compound	space group	method	theoretical bandgap [eV]	experimental value
tetragonal La2MoO6	I-42m, No. 121	r2SCAN+rVV10	3.94	band gap 3.65 eV (powder, absorption edge from reflection spectrum)